WC gives LaSrO₄ [Cm] (+2.25% biaxial strain in the (100) plane) (remark: doubtful: the average over energy may be far from the value at the Fermi level itself, and can even change the other way) an electronic density of states near the Fermi level (within about 0.2 eV) of 1.103 states/eV per atom.

HSE06 gives MgLuCu2 [Fm-3m] a formation energy per atom of -0.18 eV per atom.

PBEsol gives MgTi2C [P63/mmc] a B0 of 102 GPa.

HSEsol+SOC predicts that TaCaN₂ [R-3m] has an electronic density of states near the Fermi level (within about 0.2 eV) of 0.258 states/eV per atom and an average vF of 7.092 10⁵ m/s.

r2SCAN predicts that Ga₂ZnAuLa [I-4m2] (on the lattice of LaCuZnGa2) has a lowest q = 0 optical phonon frequency ν_opt (minus sign if imaginary) of 42.76 1/cm.

r2SCAN predicts that ScCsC₂S₆ [R-3] has an atomic volume of 26.6 A^3/atom.

PBEsol gives kesterite Cu2ZnGeS4 [I-4] (-1.5% biaxial strain in the (110) plane) an E(ε) − E(0) of 4.074 meV per atom and a mean in-plane normal stress in the tension-positive convention of -2.414 GPa.

SevenNet-0 (machine-learned potential) predicts that PdCo₂Si₂ [P4/mbm] has a B0 of 199 GPa.

In experiments on GeO2 (P42/mnm), the electronic permittivity is 4.1 (in the basal plane). In experiments on GeO2 (amorphous), the refractive index is 1.6176 (at 486 nm). PBEsol predicts that germanium oxide [P2₁/c] has a lowest q = 0 optical phonon frequency ν_opt (minus sign if imaginary) of 31.56 1/cm, a relative permittivity εr (electronic contribution, averaged over directions) of 2.943 and a direction-averaged n(0) of 1.716.

PBEsol gives cadmium diarsenide [I4₁22] (at 3 GPa) an atomic volume of 23.2 A^3/atom.

GAM gives NiSr₂BaS₂O₂ [P1] a total magnetic moment per atom of 0.25 Bohr magnetons per atom.

HSE06 predicts that Mn₄Pd₃Pt [I4/mmm] has a total magnetic moment per atom of 0.00 Bohr magnetons per atom.

PBEsol predicts that NaSrBa₂ [F-43m] has a formation energy per atom of 0.08 eV per atom.

PET-OMat-S (machine-learned potential) gives Al₃CuNiZnY₃ [P-6] a B0 of 78 GPa.

TPSS predicts that AlSrF₆ [Fm-3m] (on the lattice of CaAlF6) has an electronic density of states near the Fermi level (within about 0.2 eV) of 1.524 states/eV per atom.

r2SCAN gives FeScB₂O₆ [R-3] (remark: not the ground state) a hole eff. mass (directional harmonic avg.) of 1.423 m0 and a largest local magnetic moment (spin contribution) of 4.136 Bohr magnetons.

r2SCAN predicts that ZnRu₂V [P4/mmm] has a ρab (phonon-limited, 300 K) of 21.21 μΩ cm, a phonon-limited resistivity along the c axis at 300 K of 69.94 μΩ cm, an electron-phonon coupling strength λ of 0.709 and an electron mean free path at 300 K of 4.564 nm.

Measurements on Ti2N (P42/mnm) find a formation enthalpy of -397.4 kJ/mol, or -1.373 eV/atom (handbook value quoted as experimental). LDA gives Ti2N [Pmmn] a formation energy per atom of -1.54 eV per atom.

PBEsol gives AlGaNP [P3m1] (-2.25% uniaxial strain along [11-20]) an atomic volume of 15.0 A^3/atom.

PET-OMAD-S+D3(BJ) (machine-learned potential) predicts that CdRuSrH₆ [Cm] has a formation energy per atom of -0.36 eV per atom.

LDA gives InKO₂ [Pna2₁] a conduction-band effective mass of 0.35 m0.

AM05 gives Mn2FeIn [F-43m] (remark: not the ground state) a total magnetic moment per atom of 1.77 Bohr magnetons per atom.

LDA predicts that Hf2Pt2ZnHg [C2/m] (+1.6% biaxial strain in the (001) plane) has an electronic density of states near the Fermi level (within about 0.2 eV) of 0.357 states/eV per atom, an E(ε) − E(0) of 8.853 meV per atom and a mean in-plane normal stress in the tension-positive convention of 5.033 GPa.

r2SCAN gives Ga₂CO [I-42d] a formation energy per atom of -0.73 eV per atom.